Calculated properties

Ca24PdSn3O32 [Amm2] was studied in r²SCANh, where its calculated band gap equals 2.14 eV.
trigonal Re3B4 [P-3m1] was studied in r2SCAN, where its density equals 14.46 g/cm³, its energy above competing phases equals -1 meV/atom, its cohesive energy equals 7.18 eV/atom and its states at Fermi level equals 0.28 per eV per atom.
Within r2SCAN, tetragonal RbBaTaO4 [P4/nmm] is found to have a density of 6.80 g/cm³, an energy above competing phases of 1 meV/atom and a cohesive energy of 6.11 eV/atom.
tetragonal Sr3Zn2Sc2As2O5 [I4/mmm] was studied in HSE06, where its calculated band gap equals 1.53 eV.
Sb3AsI12Br8Cl24 [P-1] was studied in r²SCAN+D4, where its density equals 3.56 g/cm³ and its energy above competing phases equals 18 meV/atom.
Within r²SCAN, with faces that a learned potential relaxed and DFT didn't, monoclinic Sc2Zr4GeSe12 [C2/m] is found to have a formation energy of a 5 nm particle, from slabs that a learned potential relaxed and DFT didn't of -1.404 eV per atom.
The (331) surface of Rh2MnSi [Fm-3m] was studied in r2SCAN, where its work function equals 4.38 eV.
TiNb7N12 [Pm] was studied in r2SCAN, where its magnetic moment equals 0.00 μB/atom.
The (100) surface of KTa2Mo2Si8N16 [Amm2] was studied in RPBE, where its adsorption energy of H2O by RPBE equals -0.75 eV.
Within r2SCAN, ZnTe [F-43m] is found to have a shear modulus of 25 GPa and a Young's modulus of 65 GPa. As measured, ZnTe (F-43m) has a shear modulus of 23.4 GPa and a Young's modulus of 61 GPa (literature aggregate value).
Within r2SCAN, Y2FeIr5B2 [P4/mbm] is found to have a calculated band gap of 0.00 eV.
tetragonal NdTmO2Te [I4mm] was studied in r2SCAN, where its shear modulus equals 32 GPa and its Young's modulus equals 86 GPa.
the orthorhombic ScTiN (310) surface [Cmmm] was studied in r2SCAN, where its work function equals 3.39 eV.
orthorhombic antiperovskite Ca3SiO [Pnma] was studied in r²SCAN+rVV10, where its volume equals 20.6 Å³/atom. As measured, it has a volume of 20.98 Å³/atom (diffraction).
Within r2SCAN, the rhombohedral ordered Sr2ZrGe0.5Si0.5O6 (3-1-24) surface [R-3] is found to have a surface energy of 1.40 J/m2.
Within r2SCAN, the orthorhombic Hg2GeO4 (001) surface [Fddd] is found to have a surface energy of 0.36 J/m2.
monoclinic WTe2S2O15 [Cc] was studied in HSE06, where its calculated band gap equals 2.64 eV.
Within r2SCAN, tetragonal RhPb2 [I4/mcm] is found to have a density of 12.93 g/cm³, an energy above competing phases of 13 meV/atom, a cohesive energy of 3.80 eV/atom and a states at Fermi level of 0.49 per eV per atom.
Within the study of adsorption in HSE06 (starting from r²SCAN+rVV10's structures), the (0001) surface of Ba3GaN3 [P63/m] is found to have an adsorption energy of S by HSE06 of -1.24 eV.
Within HSE06, triclinic Al23SnB8N32 [P1] is found to have a calculated band gap with spin-orbit coupling of 1.90 eV.
Within r2SCAN, hexagonal Ti5Sn2N4 [P-6m2] is found to have a mean surface energy of the equilibrium shape of 0.66 J/m², a share of the equilibrium shape on its main form of face of 63 %, a flatness of the equilibrium shape of 3.21 and an elongation of the equilibrium shape of 1.
tetragonal ScTi3C3N [P4/nmm] was studied in r2SCAN, where its density equals 4.74 g/cm³, its energy above competing phases equals 32 meV/atom, its cohesive energy equals 6.96 eV/atom and its states at Fermi level equals 0.12 per eV per atom.
Within r2SCAN, the monoclinic Hf4Zr8C8S5 (001) surface [Pm] is found to have a surface energy of 1.11 J/m2.
monoclinic GdAl23Ge6O48 [Pm] was studied in PBE0, where its calculated band gap equals 6.37 eV.